We ran PBEsol on NaCeS2 (sodium cerium sulfide) [R-3m, rhombohedral] and found that its volume per atom is 23.6 Å³ per atom.
We ran B3LYP+SOC on Cu6SnWSe8 (copper tin tungsten selenide) [F-43m, cubic] and found that its volume per atom is 24.5 Å³ per atom.
When CuAsS (Pnma) is measured, the volume is 19.35 Å³/atom (298 K, diffraction). When CuAsS [P-3m1, trigonal] is calculated with HSE06, the volume per atom is 19.5 Å³ per atom.
When the Cr-Ru-Ga compound CrRu2Ga [Fm-3m, cubic] is calculated with PBEsol, the volume per atom is 13.0 Å³ per atom.
We ran LDA on the Cu-Rh-Al compound CuRhAl2 [P4/mmm, tetragonal] and found that its volume per atom is 12.8 Å³ per atom.
We ran r²SCAN on Al5PSb4 [I-4] (-2.4% biaxial strain in the (001) plane) and found that its volume per atom is 26.7 Å³ per atom.
When PtPdSe4 (platinum palladium selenide) [P-1, triclinic] is calculated with HSE06+D3(BJ), the volume per atom is 18.8 Å³ per atom.
When ordered In0.5Ga0.5P [R-3m, rhombohedral] is calculated with HSE06, the volume per atom is 23.2 Å³ per atom.